{"compound": "Ba₃Ca₂SnS₆", "space_group": "C2, #5", "system": "cell parameters taken from Ba₃Pb₂SnS₆", "method": "DFT (r2SCAN)", "calculated direct gap E_g,dir [eV]": 2.542}
{"compound": "Y₃Rh₂In", "space_group": "P4/mmm, #123", "method": "MN15-L", "average DOS within approximately ±0.2 eV of the Fermi level [states/eV per atom]": 0.516}
{"compound": "BaLaPd₂", "space_group": "P4/mmm, #123", "method": "r2SCAN+SOC", "cell volume per atom [Å³ per atom]": 27}
{"compound": "VWAl", "space_group": "I4mm, #107", "method": "DFT (r2SCAN)", "product of resistivity and electron mean free path in the ab plane [10⁻¹⁶ Ω m²]": 18.82, "c-axis resistivity scaling figure of merit (ρ_0λ) [10⁻¹⁶ Ω m²]": 13.87}
{"compound": "PbF₂", "space_group": "P4₂/mnm, #136", "method": "DFT (r2SCAN)", "formation energy from the elements [eV per atom]": -2.5, "lab value": "PbF2 (phase not stated): formation enthalpy -158.5 kcal/mol (single crystal, 298 K)"}
{"compound": "Cu₂AsTe", "space_group": "P6̄m2, #187", "method": "MACE-MPA-0 (machine-learned potential)", "polycrystalline shear modulus in the Voigt-Reuss-Hill approximation [GPa]": 17.70, "Young's modulus (Voigt–Reuss–Hill average) [GPa]": 49.60, "stiffness matrix element C11 [GPa]": 118.9, "stiffness matrix element C12 [GPa]": 78.04, "stiffness matrix element C13 [GPa]": 68.39, "stiffness matrix element C33 [GPa]": 94.02}
{"compound": "BaPtO₃", "space_group": "Cmcm, #63", "method": "DFT (r2SCAN)", "lowest q = 0 optical phonon frequency ν_opt (minus sign if imaginary) [cm^-1]": 81.28, "κ_l,avg (300 K) [W m⁻¹ K⁻¹]": 23.35, "average κ_L at room temperature (isotopically pure) [W m⁻¹ K⁻¹]": 23.69}
{"compound": "ordered Zr₀.₂₅Ti₀.₅Hf₀.₂₅O₂", "space_group": "Cmmm, #65", "method": "revTPSS", "calculated direct gap E_g,dir [eV]": 2.431}
{"compound": "SrAg₂GaGe", "space_group": "Imm2, #44", "method": "HISS", "calculated band gap [eV]": 0.0}
{"compound": "VTiGe₄", "space_group": "C2/m, #12", "method": "BEEF-vdW", "formation energy from the elements [eV per atom]": -0.1}
{"compound": "CsMg₂GaSe₄", "space_group": "I4̄2m, #121", "method": "hybrid DFT (HSE06)", "calculated direct gap E_g,dir [eV]": 2.215, "orientationally averaged effective hole mass (harmonic average) [m₀]": 0.794, "polycrystalline shear modulus in the Voigt-Reuss-Hill approximation [GPa]": 13.75, "Young's modulus (Voigt–Reuss–Hill average) [GPa]": 36.57, "isotropic Poisson ratio (VRH)": 0.330, "polycrystalline longitudinal sound velocity [km/s]": 3.652}
{"compound": "CdZn₅S₄Te₂", "space_group": "P3m1, #156", "system": "cell parameters taken from MgZn₅S₄Te₂", "method": "DFT (r2SCAN)", "mean NN distance [Å]": 2.408, "mean Cd-site bond distance (CN = 4) [Å]": 2.732}
{"compound": "AgCuSb", "space_group": "F4̄3m, #216", "system": "-1.5% equibiaxial strain in (001)", "method": "PET-OMAD-S (machine-learned potential)", "remark": "without LO-TO splitting", "ω_max(Γ) [cm^-1]": 190}
{"compound": "LaRuBiO₆", "space_group": "P312, #149", "method": "DFT (r2SCAN)", "cell volume per atom [Å³ per atom]": 15}
{"compound": "Mg₂BiPO₆", "space_group": "Cmcm, #63", "method": "SevenNet-l3i5 (machine-learned potential)", "cell volume per atom [Å³ per atom]": 13, "lab value": "Mg2BiPO6 (Pnma): volume 12.25 Å³/atom (diffraction)"}
{"compound": "ordered In₀.₄Ga₀.₆As₀.₄Sb₀.₆", "space_group": "R3m, #160", "system": "-0.5% equibiaxial strain in (101̄0)", "method": "DFT (r2SCAN)", "remark": "without LO-TO splitting", "ω_max(Γ) [cm^-1]": 252}
{"compound": "ordered BeS₀.₂Se₀.₈", "space_group": "R3m, #160", "method": "r2SCAN+D3(BJ)-ATM+SOC", "cell volume per atom [Å³ per atom]": 16}
{"compound": "LaNiCuSi", "space_group": "P6₃mc, #186", "method": "DFT-PBEsol", "cell volume per atom [Å³ per atom]": 18}
{"compound": "MgZrRu4", "space_group": "F-43m", "system": "+3% biaxial strain in the (001) plane", "method": "PET-OMAD-S (machine-learned potential)", "remark": "without LO-TO splitting", "ω_max(Γ) [cm^-1]": 293}
{"compound": "ZnAg₆Al", "space_group": "P6̄m2, #187", "system": "cell parameters taken from MgAg₆Al", "method": "DFT (r2SCAN)", "calculated band gap [eV]": 0.0}
{"compound": "In2GaN3", "space_group": "P-3m1", "system": "at 20 GPa", "method": "DFT (r2SCAN)", "calculated direct gap E_g,dir [eV]": 1.816}
{"compound": "Ga₄AlN₃As₂", "space_group": "Imm2, #44", "method": "DFT-PBEsol", "compression modulus [GPa]": 113}
{"compound": "Ti2WIn", "space_group": "P4/mmm", "method": "DFT-PBEsol", "average DOS within approximately ±0.2 eV of the Fermi level [states/eV per atom]": 0.660, "mean magnitude of the group velocity on the Fermi surface [10⁵ m/s]": 3.392, "polycrystalline shear modulus in the Voigt-Reuss-Hill approximation [GPa]": 70.81, "Young's modulus (Voigt–Reuss–Hill average) [GPa]": 182.9, "stiffness matrix element C11 [GPa]": 245.8, "stiffness matrix element C12 [GPa]": 113.2}
{"compound": "Nb₂Ni₃RhAl₆", "space_group": "I4mm, #107", "method": "PET-MAD-S 1.6 (machine-learned potential)", "lowest q = 0 optical phonon frequency ν_opt (minus sign if imaginary) [cm^-1]": 125.8}